Computed values

LiAlS₂ (Pna2₁, no. 33)
functional: hybrid DFT (HSE06)
theoretical least direct gap: 5.38 eV

LiReF₈ (P4/nnc, no. 126)
functional: hybrid DFT (HSE06)
theoretical least direct gap: 3.66 eV

CuAlBr₄ (P4̄2c, no. 112)
functional: hybrid DFT (HSE06)
theoretical least direct gap: 4.11 eV
measured: optical gap 4.39 eV (powder, diffuse reflectance onset)

LiMnO(PO4) (P-1)
functional: r2SCAN+U
theoretical least direct gap: 1.58 eV

RbTaCl₆ (C2/c, no. 15)
functional: rev-vdW-DF2
theoretical least direct gap: 2.69 eV

PbBiO₂Br (I4mm, no. 107)
functional: hybrid DFT (HSE06)
theoretical least direct gap: 2.90 eV
measured: PbBiO2Br (alloy, I4/mmm): band gap 2.47 eV (optical absorption edge)

K2Ag2ZrTe4 (C222)
functional: hybrid DFT (HSE06)
theoretical least direct gap: 2.04 eV
density: 4.77 g/cm³
energy above competing phases: 1 meV/atom

PdS₂O₇ (P2₁, no. 4)
functional: r2SCAN+rVV10
theoretical least direct gap: 1.96 eV

LiAgI2 (P4/mmm)
functional: hybrid DFT (HSE06)
theoretical least direct gap: 3.20 eV

Al₃O₃(BO₃) (P6₃/m, no. 176)
functional: hybrid DFT (HSE06)
theoretical least direct gap: 6.70 eV
density: 3.46 g/cm³
energy above competing phases: 58 meV/atom

SrCuAs (P63/mmc)
functional: hybrid DFT (HSE06)
theoretical least direct gap: 0.94 eV
density: 5.55 g/cm³
energy above competing phases: -138 meV/atom

NaInF₄ (Cmmm, no. 65)
functional: hybrid DFT (HSE06)
theoretical least direct gap: 6.89 eV
density: 4.04 g/cm³
energy above competing phases: 3 meV/atom